PBEsol predicts that ordered CsCl₀.₅Br₀.₅ (R3̄m) has an elastic tensor component C33 of 18.09 GPa, an elastic tensor component C44 of 10.37 GPa, a Poisson's ratio νH in the Hill approximation of 0.303, an isotropic aggregate VP of 2.456 km/s, a transverse sound velocity vt of the polycrystalline aggregate of 1.306 km/s and a Debye characteristic temperature from elastic data of 123.3 K.

PBEsol gives SiC (Cm) (+1.6% uniaxial strain along [010]) a density of states within about 0.2 eV of the Fermi energy of 0.205 states/eV per atom, an elastic strain energy of 1.763 meV atom⁻¹ and a σ (uniaxial, tension positive) of 3.766 GPa.

MACE-MPA-0 (machine-learned potential) gives ordered Ba₀.₅Sr₀.₅ZrO₃ (Fm3̄m) a G_VRH of 86.69 GPa, a Hill Young's modulus EH of 218.8 GPa, an elastic tensor component C11 of 299.8 GPa, an elastic tensor component C12 of 79.79 GPa, an elastic tensor component C44 of 73.89 GPa and a Poisson's ratio νH in the Hill approximation of 0.262.

PBEsol predicts that La₂WO₆ (P2₁2₁2₁) (+1% uniaxial strain along [010]) has a calculated minimum direct band gap of 3.338 eV.

PW91 gives Ge₃Si₂C (I4̄m2) an E_f of 0.39 eV atom⁻¹.

LDA (VWN) gives Fe7Pt8Ni (Cmmm) (at 16 GPa) a magnetic moment per atom of 1.37 μ_B/atom.

LDA predicts that Pb5Ge11 (P3m1) has a density of states within about 0.4 eV of the Fermi energy of 0.163 states/eV per atom, a G_VRH of 32.02 GPa, a Hill Young's modulus EH of 80.32 GPa, an elastic tensor component C11 of 98.33 GPa, an elastic tensor component C12 of 34.69 GPa and an elastic tensor component C13 of 26.15 GPa.

PBEsol gives TiPtPd2Si4 (Pm) (-2% uniaxial strain along [010]) a length of lattice vector a of 5.577 Å, a b-axis lattice constant of 3.395 Å, a cell length c of 6.266 Å, a mass per unit volume of 7.950 g/cm3, an average nearest-neighbor distance of 2.459 Å and a d_min(Si–first shell) of 2.422 Å.

PW91 predicts that a sheet of VHfS2Se2 (-1% uniaxial strain along a shortest lattice vector) has a density of states within about 0.2 eV of the Fermi energy of 0.460 states/eV per atom, a spin polarization near the Fermi level of 65.40 % and a largest local magnetic moment (spin contribution) of 1.051 Bohr magnetons.

PBE predicts that ordered Ga₀.₈Al₀.₂N (I4̄m2) (+0.75% biaxial strain in the (100) plane) has a calculated minimum direct band gap of 1.813 eV. When Ga0.8Al0.2N (alloy, wurtzite, P63mc) is measured, the band gap is 3.88 eV (film, 295 K, optical transmission).

PET-OMat-S (machine-learned potential) gives SnSiP2 (P3m1) an E_f of -0.03 eV atom⁻¹.

GFN1-xTB (tight binding) gives Ti3NbN4 (I4/mmm) (+1% biaxial strain in the (110) plane, other dimensions held) an elastic strain energy of 3.035 meV atom⁻¹ and an average in-plane stress (σxx + σyy)/2 (tensile > 0) of 5.198 GPa.